Computed values

Formula & Space group & System & Theory & Remark & Result & expt. \\
\hline
gallium sesquitelluride & Cc & (010) face, 19.3-Å-thick slab & HSE06@PBE & - & calculated band gap 1.17 eV & bulk Ga2Te3 (F-43m): band gap = 1.1 eV (298 K) \\
Ru$_{2}$Pt & C2/m & (110) face, 10.4-Å-thick slab & DFT (PBEsol) & - & mean nearest-neighbour distance 2.557 Å; film thickness (nucleus to nucleus) 9.342 Å; minimum distance between any two atoms 2.454 Å & - \\
Ru$_{2}$Al$_{3}$ & I4/mmm & - & RPBE & - & density of states N(E) averaged over approximately E$_{F}$ ± 0.4 eV 0.312 states/eV per atom & - \\
ordered TlCl$_{0.5}$I$_{0.5}$ & Amm2 & sheet, thickness of 2 layers & HSE06@PBE & - & calculated lowest direct band-gap energy E$_{dir}$ 2.246 eV & - \\
CuSbS2 & Pnma & - & DFT (PBEsol) & - & mean atomic volume 20.0 Å³/atom & volume = 20.69 Å³/atom (diffraction) \\
BaNCSCl & P21/m & - & PET-OMAD-S+D3(BJ) (machine-learned potential) & - & mean atomic volume 21.6 Å³/atom & volume = 23.32 Å³/atom (diffraction) \\
chromium diantimonide & Pnnm & (010) face, 6.9-Å-thick slab & DFT (PBEsol) & not the ground state & specific surface energy 0.99 J/m² & - \\
Cr$_{2}$AlB$_{2}$ MAB phase & - & - & DFT (PBE) & - & density of states N(E) averaged over approximately E$_{F}$ ± 0.4 eV 0.502 states/eV per atom & - \\
Ta$_{2}$WSi$_{6}$ & C222 & (001) face, 19.6-Å-thick slab & DFT (PBEsol) & - & work function φ 4.11 eV & - \\
C14 HfAl2 & P63/mmc & neutral Hf-on-Al antisite (site 1 of 2), 36-atom cell, Al-rich & DFT (PBE) & - & formation energy 3.05 eV & - \\
Ta$_{2}$Hf$_{2}$CN$_{3}$ & P$\bar{6}$m2 & - & DFT (PBE) & - & density of states N(E) averaged over approximately E$_{F}$ ± 0.4 eV 0.310 states/eV per atom & - \\
HfMo & Cmmm & - & DFT (PBE) & - & mean atomic volume 18.4 Å³/atom & - \\